DFT results

In the lab, Nd2O3 (P-3m1) shows an ordered moment of 1.87 μB (trigonal A-type, ceramic, for Nd, 0.28 K, neutron powder diffraction). With PBEsol+SOC, we obtain for A-Nd2O3 a largest local magnetic moment (spin contribution) of 2.787 μB and a highest atom-resolved orbital moment mL in absolute value of 1.877 μB.

Calculations on CrSCl (space group #156) (P = 4 GPa) with LDA yield a largest local magnetic moment (spin contribution) of 2.660 μB, a magnetocrystalline anisotropy per atom (positive favours an easy axis over an easy plane) of 0.022 meV atom⁻¹, a magnetocrystalline anisotropy energy density (positive for an easy axis) of 0.209 MJ/m³ and a local orbital moment on the most magnetic species of -0.019 μB.

Calculations on FeCoB2 (space group #38) (+3% biaxial strain in (100), no Poisson relaxation) with PBEsol (remark: doubtful: a reported test of magnetic order or of stability may not show what is said of it) yield a largest local magnetic moment (spin contribution) of 1.069 μB.

When MnO (Fm-3m) at ambient pressure is measured, the ordered moment is 5 μB (for Mn, neutron diffraction). Calculations on MnO (space group #8) (P = 2 GPa) with HSE06 yield a largest local magnetic moment (spin contribution) of 4.440 μB.

Calculations on CoC4N2H4Br2 (space group #65) (lattice parameters set to CoC4N2H4Cl2 values) with HSE06 yield a largest local magnetic moment (spin contribution) of 0.901 μB.

With PBEsol, we obtain for Mg4ZrTaFe2Rh8 (space group #139) a largest local magnetic moment (spin contribution) of 3.177 μB.

With M06-SX, we obtain for MnPdSeS3 (space group Cm) (-0.8% uniaxial strain along [010]) a largest local magnetic moment (spin contribution) of 3.726 μB.

Calculations on GdCdAsO (space group #129) (-1.6% isotropic strain within the (001) plane) with r²SCAN yield a largest local magnetic moment (spin contribution) of 6.752 μB, an E_strained − E_unstrained of 5.751 meV atom⁻¹ and a direction-averaged in-plane stress σip (positive for tension) of -2.964 GPa.